First-principles data

Cu3AgBa4S4F4 in No. 129 / HSE / ΔH_f -2.22 eV per atom
intermetallic CeNi3 in No. 51 / r2SCAN+rVV10 / V/N 14.4 Å3/atom [expt.: CeNi3 (P63/mmc): volume 14.80 Å³/atom (diffraction)]
Ag2TaNbO6 in C2/m, (110) surface / r²SCAN / γ_surf 0.64 J/m²
Hf4AgHg2N2 (hafnium silver mercury nitride) in No. 10 / r²SCAN / density ρ 13.70 g/cm³ / decomposition energy ΔE_d (compound minus competing phases) 43 meV/atom / cohesive energy E_c 5.23 eV per atom / density of states at the Fermi energy 0.29 per eV per atom
Pb15PtS32 in I4, (001) surface / r²SCAN / γ_surf 0.32 J/m²
W42Tc6Si11 (tungsten technetium silicide) in No. 25 / r²SCAN / net spin moment 0.00 μB/atom
thortveitite-type In2Ge2O7 in No. 12 / r2SCAN+rVV10 / V/N 12.9 Å3/atom [expt.: volume 12.54 Å³/atom (diffraction)]
YBiO4 (yttrium bismuth oxide) in No. 88, (112) surface plane / HSE06, as a correction to r2SCAN+rVV10 (remark: about 0.3 eV less on a face of like energy) / ionization potential from the HSE06 hybrid functional 7.61 eV / EA (HSE06, most stable surface) 4.85 eV
Mn2Ti3SnO12 in P-421m / r2SCAN+U (remark: the magnetic order is undecided) / largest local moment 2.62 μB / net magnetization 0.38 T / energy change from FM to the most stable non-FM ordering -1 meV per magnetic atom
intermetallic TiHg3 in No. 63 / r²SCAN / largest local moment 1.21 μB / net magnetization 0.00 T / absolute value of the spin polarization at E_F 0.00 % / energy change from FM to the most stable non-FM ordering -10.5 meV per magnetic atom
Y6RuO12 in R-3 / r²SCAN / density ρ 5.38 g/cm³ / decomposition energy ΔE_d (compound minus competing phases) 15 meV/atom / cohesive energy E_c 6.70 eV per atom
TiO2 (titanium oxide) in No. 61 / HSE / calculated min. direct gap 3.69 eV [expt.: TiO2 (anatase, I41/amd): smallest direct gap 3.5 eV]
NaAg3Th2O6 in C2/m / r²SCAN / net spin moment 0.00 μB/atom
Sr2ZrTaO6 (strontium zirconium tantalum oxide) in No. 14, neutral vacancy on the O sublattice, O-rich / r²SCAN / defect formation enthalpy ΔH_f 6.83 eV
Cu3Ta7O19 (copper tantalum oxide) in No. 176 / GGA-PBEsol / B_0 207 GPa
Lu2FeIr5B2 (lutetium iron iridium boride) in No. 127, double counting: fixed, kelvin: 600 / r2SCAN+DMFT at 600 K with a fixed double counting / relative DMFT spectral weight of the magnetic ions at the poorer gap edge (taken as 0 for no gap or a gap set by a wide band) 0.00 %
SrBeF4 (strontium beryllium fluoride) in No. 88 / r²SCAN / density ρ 3.90 g/cm³ / decomposition energy ΔE_d (compound minus competing phases) 17 meV/atom / cohesive energy E_c 5.41 eV per atom
AlTaN2 (aluminum tantalum nitride) in No. 186 / r²SCAN / V/N 10.6 Å3/atom
AlTaO4 (aluminum tantalum oxide) in No. 65 / HSE / calculated min. direct gap 3.47 eV
Y2Bi12SnRuO24 in R-3 / r²SCAN / calculated bandgap energy 1.16 eV
Zn5Cu7Ni14RbTe2 in No. 99 / r²SCAN / net spin moment 0.00 μB/atom
Zn2AuAlTe4 (zinc gold aluminum telluride) in No. 121, (101) surface plane / r²SCAN / γ_surf 0.30 J/m²
LiIn5Se8 in F-43m / G0W0 from r2SCAN / calculated E_g,dir − E_g (G0W0, no excitonic effects) 0.05 eV
Nb3Pd7Te2 (niobium palladium telluride) in No. 71, (001) surface plane / r²SCAN (remark: on (001), nearest to Te) / dissociative adsorption barrier of gas-phase H2S (r2SCAN) 2.06 eV / E_a(H2S* dissociation, r2SCAN) 2.15 eV / r2SCAN transition-state energy for H2S dissociation 2.06 eV
Bi24O37 (bismuth oxide) in No. 1 / r²SCAN / ΔH_f -1.25 eV per atom
SrB2O2S2 in No. 15 / r²SCAN / density ρ 2.57 g/cm³ / cohesive energy E_c 5.52 eV per atom
CaSnF6 (calcium tin fluoride) in No. 14 / r²SCAN / splitting between the lowest and next conduction bands at the conduction band minimum 0.80 eV / minimum splitting between the top two valence bands near the VBM 0.00 eV / minimum eigenvalue of the hole effective-mass tensor 27.36 m0 / energy separation between the VBM and the opposite-spin valence band edge 0.00 eV / energy separation to the next band at the valence band maximum 0.01 eV
La3Y5Al8O24 in Pm / HSE / calculated bandgap energy 6.50 eV
Mn3Pd in Pmmm / r²SCAN / density ρ 7.64 g/cm³ / decomposition energy ΔE_d (compound minus competing phases) 1 meV/atom / cohesive energy E_c 3.72 eV per atom / density of states at the Fermi energy 0.58 per eV per atom
NiGaSn in Cmce / r²SCAN / ΔH_f -0.15 eV per atom
ZnBe3Te4 (zinc beryllium telluride) in No. 31 / DD-r2SCANH with spin-orbit coupling / E_g^dir − E_g (DD-r2SCANH) 0.21 eV
ScNa2SbSe4 in No. 166 / DD-RSH-CAM with spin-orbit coupling / calculated E_g^dir − E_g (DD-RSH-CAM) 0.35 eV